DFT results

1. In (P63/m): PET-OMat-S (machine-learned potential) volume 29 Å³ per atom [observed: In (I4/mmm): volume = 26.14 Å³/atom (diffraction)]
2. Nb2PdS4Se2 (C2/m, No. 12), 2D sheet, number of layers: 1: LDA density of states within about 0.2 eV of the Fermi level 0.177 states/eV per atom
3. Cr3W(110) (Fm-3m, No. 225), d_slab = 6.2 Å: PBEsol (remark: doubtful) work function 5.0 eV
4. ordered GaAs0.6Sb0.4(100) (I-4m2, No. 119), d_slab = 6.2 Å: HISS surface energy 0.7 J/m²
5. Al5InN4P2 (Cm, No. 8), neutral vacancy on the Al sublattice (V_Al) (site 5 of 5), 36 atoms per supercell, pure elements as reference: PBEsol defect formation energy 2.5 eV
6. Zn4Cd2MgO7 (Cm, No. 8), neutral Zn-on-Cd antisite defect (Zn_Cd) (site 1 of 2), 42 atoms per supercell, pure elements as reference: r2SCAN defect formation energy -0.7 eV
7. Al2Co (P4/mmm, No. 123), neutral vacancy on the Al sublattice (V_Al), 24-atom supercell, Al-rich conditions: LDA defect formation energy 2.3 eV
8. ZrAgAl (I4mm): PBEsol elastic constant C13 93.02 GPa, elastic constant C33 163.4 GPa, elastic constant C44 81.75 GPa, Poisson's ratio (Hill average) 0.294, longitudinal speed of sound in a polycrystal 5.186 km/s, transverse speed of sound in a polycrystal 2.801 km/s
9. CsO2Cl(100) (Cmcm, No. 63), d_slab = 12.9 Å: HSE06 calculated band gap 4.2 eV
10. AlMoNb2C2 (P3m1, No. 156), neutral vacancy on the Nb sublattice (V_Nb) (site 4 of 4), cell size N_atoms = 48: r2SCAN (remark: doubtful: the cells may differ in a second way, such as a distortion that only some of them made, so their differences needn't come from the stated change) density of states within about 0.4 eV of the Fermi level 0.448 states/eV per atom
11. Cu2ZnSiSe4 (Pmn21), In substituting for Cu, 1 in 8: PBEsol calculated widest gap near the Fermi level 0.506 eV, calculated gap between filled and empty levels 0.506 eV [observed: undoped Cu2ZnSiSe4 (wurtz-stannite, Pmn21): band gap = 2.2 eV (300 K, indirect)]
12. ScSbS3 (P21/m, No. 11): LDA calculated band gap 0.6 eV
13. Bi2OSF2(110) (Pmc21, No. 26), d_slab = 6.9 Å: PBEsol calculated band gap 2.5 eV
14. ilmenite-type MgGeO3, Mo on the Mg site (Mo_Mg), 1 in every 8 substituted: r2SCAN+rVV10 substitution energy 6.2 eV
15. B1 YSb(001), d_slab = 18.4 Å: HSE06 work function 4.2 eV
16. CaPdCuGa (R3m), neutral Pd vacancy, 32-atom cell, from the pure elements: PET-OMat-S (machine-learned potential) defect formation energy 1.5 eV
17. Zn2Cd3MgO6 (R3, No. 146), Al on the Mg site (Al_Mg), 1 in every 4 substituted: HSE06 calculated widest gap near the Fermi level 1.615 eV, calculated gap between filled and empty levels 0.000 eV
18. SnGa2Co2 (P-3m1, No. 164), neutral vacancy on the Ga sublattice (V_Ga), cell size N_atoms = 30: PBEsol mean outward shift of the defect site's first shell of neighbours -0.048 Å, largest shift of a host atom 0.243 Å
19. LaY5P6 (C2/m): PET-MAD-S 1.6 (machine-learned potential) elastic Debye temperature 404.1 K
20. ordered GaAs0.5Sb0.5(110) (Pmn21, No. 31), d_slab = 8.1 Å: HISS electron affinity 3.9 eV
21. SnY3Te2 (C2/m, No. 12), Bi on the Y site (Bi_Y) (site 2 of 2), 1 in every 15 substituted: r2SCAN+SOC (remark: doubtful: it includes the strain energy of another functional's geometry) substitution energy 2.9 eV
22. AgNi3CoNb (R3m, No. 160): r2SCAN energy of formation 0.0 eV per atom
23. Ag3RuCa2O6 (C2/m, No. 12): r2SCAN (remark: not the ground state) calculated widest gap near the Fermi level 0.434 eV, calculated gap between filled and empty levels 0.434 eV
24. LiNbO3-type SnZnO3, Re substituting for Sn, substituted fraction x = 1/8: HSE12s (remark: doubtful) calculated widest gap near the Fermi level 1.809 eV [observed: undoped SnZnO3 (R3c): band gap = 3.4 eV]
25. ZrAg3NaSe4 (P-43m, No. 215), neutral Se-on-Ag antisite defect (Se_Ag), cell size N_atoms = 36: BEEF-vdW net spin moment of the cell 0.999 μB, largest spin moment on one atom 0.215 μB
26. MoTi4C4N (R-3m, No. 166), Ru on the Mo site (Ru_Mo), 1 in every 4 substituted: r2SCAN density of states within about 0.4 eV of the Fermi level 0.290 states/eV per atom
27. Hg3Zn5Te8 (Cm), Al substituting for Zn (site 3 of 4), 1 in 10: PET-OMat-S (machine-learned potential) substitution energy 0.2 eV
28. WSnAl2O8 (Cm, No. 8), neutral vacancy on the Al sublattice (V_Al) (site 2 of 2), cell size N_atoms = 36: EV93 net spin moment of the cell 2.995 μB, largest spin moment on one atom 0.370 μB
29. K2S2O5 (P21/m, No. 11), H on the O site (H_O) (site 1 of 3), 1 in every 20 substituted: PBEsol net spin moment of the cell 1 μB, largest spin moment on one atom 0.158 μB
30. beta-ZrSi (Cmcm), Ga substituting for Si, 1 in 12: r2SCAN substitution energy 0.3 eV
31. NiRb2Sb2(100) (Cmcm, No. 63), d_slab = 11.0 Å: HISS+SOC (remark: doubtful: it includes the strain energy of another functional's geometry) surface energy 0.3 J/m²
32. CuO (P42/mmc, No. 131), Sb on the Cu site (Sb_Cu), 1 in every 16 substituted: PBEsol (remark: doubtful: the cells may be in different spin or electronic states, so their differences needn't come from the stated change) density of states within about 0.4 eV of the Fermi level 0.579 states/eV per atom